{"compound": "KGeI3", "space_group": "Pm-3m", "method": "DFT (PBEsol)", "frequency of the lowest Γ-point optical mode (negative values denote imaginary frequencies) [1/cm]": -82.57}
{"compound": "cubic In2O", "space_group": "Pn-3m", "method": "DFT (PBE)", "cell volume per atom [Å3/atom]": 22.4}
{"compound": "hexagonal ZrSiC2", "space_group": "P63mc", "method": "DFT (PBEsol)", "remark": "doubtful", "lattice parameter c [Å]": 11.22}
{"compound": "2H-AlP", "system": "(11-20) plane strained biaxially by -2.4%", "method": "MACE-MPA-0+D3(BJ) (machine-learned potential)", "frequency of the lowest Γ-point optical mode (negative values denote imaginary frequencies) [1/cm]": 97.36}
{"compound": "orthorhombic CdHgZnSe3", "space_group": "Imm2", "system": "-0.75% [100] uniaxial strain", "method": "PBEsol+D3(BJ)+U", "remark": "doubtful: the gap is so narrow that the bands may be crossed or inverted", "theoretical bandgap [eV]": 0.11}
{"compound": "tetragonal PbTiN2", "space_group": "P4/nmm", "method": "hybrid DFT (HSE06)", "theoretical smallest direct gap [eV]": 1.205}
{"compound": "Co2RhPt", "space_group": "P3m1", "method": "DFT (PBEsol)", "ΔHf [eV/atom]": 0.07}
{"compound": "trigonal Sn3Si3C4Ge2", "space_group": "P3m1", "method": "rev-vdW-DF2", "ΔHf [eV/atom]": 0.43}
{"compound": "tetragonal CrReO6", "space_group": "P4/mmm", "system": "under an applied pressure of 2.5 GPa", "method": "DFT (PBEsol)", "density of states at the Fermi level [states/eV per atom]": 0.298}
{"compound": "monoclinic ScYTa2O8", "space_group": "C2", "method": "DFT (PBE)", "cell volume per atom [Å3/atom]": 11.9}
{"compound": "monoclinic TaNb3N4", "space_group": "C2/m", "method": "DFT (PBE)", "mean density of states in a window of roughly ±0.2 eV centred on EF [states/eV per atom]": 0.404}
{"compound": "tetragonal YSc2InN4", "space_group": "I4/mmm", "method": "SevenNet-l3i5 (machine-learned potential)", "ΔHf [eV/atom]": -1.28}
{"compound": "monoclinic InGa5P3As3", "space_group": "Pm", "system": "+1% [001] uniaxial strain", "method": "MACE-MPA-0+D3(BJ) (machine-learned potential)", "strain energy per atom [meV per atom]": 0.697, "σ_uniaxial (tensile > 0) [GPa]": 0.990}
{"compound": "plattnerite (PbO2)", "system": "-1% [001] uniaxial strain", "method": "PW91", "remark": "without LO-TO splitting", "highest phonon wavenumber at q = 0 (without LO–TO splitting) [1/cm]": 574, "observed": "unstrained PbO2 (P42/mnm): highest zone-centre phonon 653 cm⁻¹ (Raman)"}
{"compound": "monoclinic Mo4S5Se3", "space_group": "Cm", "system": "(100) plane strained biaxially by -2.4%", "method": "GFN1-xTB (tight binding)", "remark": "doubtful: it relaxed to a cell whose proportions differ from the given one's by over 8%", "electron effective mass [mₑ]": 1.03}
{"compound": "tetragonal IrCu", "space_group": "P4/mmm", "method": "DFT-LDA", "mean density of states in a window of roughly ±0.2 eV centred on EF [states/eV per atom]": 1.461, "average electron speed at the Fermi level [10⁵ m/s]": 3.528, "free-carrier plasma energy averaged over all directions [eV]": 7.704, "Drude ħω_p (ab-plane component) [eV]": 8.207, "unscreened plasma frequency along c [eV]": 6.584, "(ρλ)_avg over directions [10⁻¹⁶ Ω m²]": 4.283}